First-principles data

Task: estimate the PBE+D3(BJ) result for In3As2Sb (I-4m2, No. 119).
Answer: calculated band gap Eg 0.0 eV

Q: What does LAK give for TaMoSe4 (P-6m2, No. 187) (+3% axial strain in the [11-20] direction)?
A: The density of states within about 0.2 eV of the Fermi energy is 0.393 states/eV per atom.

When unstrained SiO2 (P42/mnm) is measured, the optical gap is 8.75 eV (single crystal, 290 K, optical absorption threshold).
Task: estimate the HSE06@PBE result for SiO2 (I41/amd) (-2.4% uniaxial strain along [100], other dimensions held).
Answer: calculated lowest direct band-gap energy E_dir 8.913 eV

Q: What does B3PW91 give for SiGe3 (P-6m2, No. 187) (+1% axial strain in the [1-100] direction)?
A: The calculated lowest direct band-gap energy E_dir is 1.239 eV.